{"compound": "hexagonal MgYAu₂", "space_group": "P6₃/mmc", "method": "DFT (r2SCAN)", "unit-cell parameter a [Å]": 4.635, "cell length c [Å]": 9.052, "density [g/cm3]": 10.00, "average nearest-neighbor distance ⟨dNN⟩ [Å]": 2.848, "minimum nearest-neighbour distance for Au [Å]": 2.785}
{"compound": "Li2TiF6", "space_group": "P42/mnm", "system": "+2.4% biaxial strain in the (100) plane, other dimensions held", "method": "DFT (PBEsol)", "calculated minimum direct energy gap [eV]": 4.550}
{"compound": "cubic CoFe₇", "space_group": "Fm3̄m", "method": "hybrid DFT (HSE06)", "calculated electronic band gap [eV]": 0.0}
{"compound": "tetragonal Fe₅PtCoNi₃", "space_group": "P4mm", "method": "PET-OMat-S (machine-learned potential)", "E_form [eV/atom]": -0.1}
{"compound": "monoclinic Mg₂Co₂Ga₃", "space_group": "C2/m", "system": "+2% biaxial strain in the (001) plane", "method": "PET-OMat-S (machine-learned potential)", "E(ε) − E(0) [meV atom⁻¹]": 3.704, "average in-plane stress (σxx + σyy)/2 (tensile > 0) [GPa]": 1.741}
{"compound": "SrH2F4", "space_group": "Fddd", "method": "hybrid DFT (HSE06)", "θD from the mean sound velocity [K]": 326.3}
{"compound": "monoclinic Co₃Ir₂Si₅", "space_group": "C2/m", "system": "+1.6% uniaxial strain along [100]", "method": "PET-MAD-S 1.6 (machine-learned potential)", "E(ε) − E(0) [meV atom⁻¹]": 1.591, "uniaxial stress (tension positive) [GPa]": 2.650}
{"compound": "SrHfO3", "space_group": "Cmcm", "system": "+2% uniaxial strain along [100], other dimensions held", "method": "WC", "calculated minimum direct energy gap [eV]": 3.660, "observed": "SrHfO3 (Pnma): band gap = 6.1 eV (film, spectroscopic ellipsometry)"}